First-principles data

ordered InAs₀.₈₇₅Sb₀.₁₂₅ (I4̄2m, #121), neutral Sb on the As site (site 2 of 3), 32 atoms per supercell, pure elements as reference | mBEEF (remark: doubtful: it includes the strain energy of another functional's geometry) | formation energy E_f: 0.45 eV
CdI₂ (P3̄m1, #164), two-dimensional structure, 4-layer | rVV10 | energy of cleavage: 0.28 J m-2
Al₆Cu₂AgNi (010) (Cm, #8), 4.1 Å slab | DFT (PBEsol) | surface energy σ: 1.27 J m-2
In4Ga3AlAs8 (Pm), neutral In-on-Ga antisite (site 1 of 3), 32-atom cell, from the pure elements | DFT-LDA (remark: doubtful: it includes the strain energy of another functional's geometry) | formation energy E_f: 0.18 eV
Cs2Ca2H2ClF3 (Fmmm) | HSE06 hybrid DFT | bulk modulus K: 34 GPa
As₂OSe₂ (C2/m, #12) | rev-vdW-DF2 | formation enthalpy: -0.45 eV/atom
HgSe (Pnma, #62), two-dimensional structure, 2-layer | r2SCAN+rVV10 | electron affinity χ: 4.42 eV
MnLaF₅ (C2/c, #15), neutral F-site vacancy (next to 1 La and 1 Mn), 28-atom simulation cell | r2SCAN meta-GGA (remark: not the ground state) | maximum local spin moment: 4.398 μ_B
IrMgP (Pnma, #62) | HSE06 hybrid DFT (remark: doubtful: it includes the strain energy of another functional's geometry) | formation enthalpy: -0.74 eV/atom
Ca2MgS3 (P-3m1) | DFT (PBEsol) (remark: without LO-TO splitting) | maximum zone-center phonon frequency (no LO-TO splitting): 342 cm-1
Al₄NiPt₃ (P4/mmm, #123) | r2SCAN meta-GGA | a: 5.982 Å | unit-cell edge length c: 3.080 Å | mass per unit volume: 11.33 g/cc | mean nearest-neighbour (NN) spacing: 2.583 Å | average distance d_avg from Pt to the 8 nearest atoms: 2.640 Å
IrNiBaAs₂ (F222, #22) | DFT (PBEsol) | volume: 20.2 A^3/atom
WSSe (Pnnm, #58) | HSE06+D3 | calculated lowest direct bandgap: 1.923 eV [lab value: WSSe (alloy, P63/mmc): optical gap 1.77 eV (1 layer, micro-photoluminescence peak)]
Ga₄InP₄As (Cm, #8) | r2SCAN meta-GGA (remark: doubtful) | average electron effective mass: 0.10 mₑ
InIr₂Ti (P4/mmm, #123), neutral N interstitial, 32-atom simulation cell | DFT-LDA | mean density of states in a window of roughly ±0.4 eV centred on EF: 0.446 states/eV per atom
Sn₃ZnMgO₈ (Cm, #8), neutral Sn-site vacancy (site 2 of 2), 26 atoms per supercell, pure elements as reference | HSE06 hybrid DFT (remark: doubtful: it includes the strain energy of another functional's geometry) | formation energy E_f: 11.30 eV
Pd₂Ca₃ (P4/mbm, #127) | HISS | calculated band gap Eg: 0.00 eV
MgScNO (P4/mmm), neutral O vacancy, 32-atom cell, from the pure elements | mBEEF | formation energy E_f: 6.91 eV
Ti₂MgO₅ (C2/c, #15), Bi incorporated on the Ti sublattice, 1/12 substitution | r2SCAN50 (remark: doubtful) | calculated widest band gap in the vicinity of the Fermi level: 3.925 eV [lab value: undoped Ti2MgO5 (alloy, Cmcm): band gap 3.4 eV]
MoMgF₅ (C2/c, #15) | r2SCAN meta-GGA (remark: not the ground state) | maximum local spin moment: 1.950 μ_B
NiIrY₂ (P4/mmm, #123) | HSEsol | mean density of states in a window of roughly ±0.4 eV centred on EF: 0.426 states/eV per atom
Sn₅Mo (I4/mcm, #140) | r2SCAN meta-GGA | a: 7.181 Å | unit-cell edge length c: 11.05 Å | mass per unit volume: 8.036 g/cc | mean nearest-neighbour (NN) spacing: 2.907 Å | separation of the closest pair of atoms: 2.763 Å
Ti4RuAlN2 (P-6m2) | DFT (PBEsol) | mean density of states in a window of roughly ±0.4 eV centred on EF: 0.540 states/eV per atom
Ag2Cu3Al8 (Cmmm) | r2SCAN meta-GGA | a: 8.237 Å | b lattice parameter: 12.32 Å | unit-cell edge length c: 4.121 Å